compound  symmetry  observed  theory  volume [Å³/atom]
T′-La2PdO4  I4/mmm  volume = 14.82 Å³/atom (diffraction)  CHGNet 0.3.0 (machine-learned potential)  15.1
Cl₈Li₆Zn  Fm3̄m, #225  -  PBE  18.3